Crystal  Symmetry  Case  Theory  Mean atomic volume [Å^3/atom]  lab value
dimorphite (As₄S₃)  -  ε_biax = +1% in the (001) plane  rev-vdW-DF2  25.9  unstrained As4S3 (Pnma): volume = 26.08 Å³/atom (diffraction)
CsCu₂P  I4₁/amd  at 0.5 GPa  PBEsol  29.0  -
NbB₄  Immm  -  N12  9.0  -
Cd3Zn3SeTe5  P3m1  -  LDA  29.7  -